First-principles data

Crystal, Symmetry, lab value, Method, Hill-averaged Poisson ratio, Longitudinal acoustic velocity (polycrystalline average) [km s⁻¹], Shear sound speed (polycrystalline) [km s⁻¹], Debye temperature derived from elastic moduli [K]
spinel Al2CdO4, -, -, GGA-PBEsol, 0.336, 7.333, 3.642, 554.6
rock-salt NaBr, Fm-3m, "Poisson's ratio 0.264 (isotropic average of measured elastic constants), longitudinal speed of sound 3.355 km/s (rock salt, 295 K, Hill average of single-crystal elastic constants, ultrasonic pulse), transverse speed of sound 1.885 km/s (298 K), Debye temperature 225 K (rocksalt, calorimetric, low-temperature limit)", GGA-PBEsol, 0.263, 3.403, 1.929, 215.4